{"compound": "Ta4IrRhNi16", "space_group": "No. 2", "method": "GGA-PBEsol", "volume [Å^3/atom]": 12}
{"compound": "Hf6PtTe2", "space_group": "No. 189", "method": "r²SCAN", "volume [Å^3/atom]": 21}
{"compound": "germanium", "space_group": "No. 139", "method": "GFN1-xTB (tight binding)", "volume [Å^3/atom]": 26, "experiment": "Ge (Fd-3m): volume = 22.64 Å³/atom (298 K, diffraction)"}
{"compound": "Zr2N", "space_group": "No. 164", "method": "PET-OMAD-S (machine-learned potential)", "volume [Å^3/atom]": 16}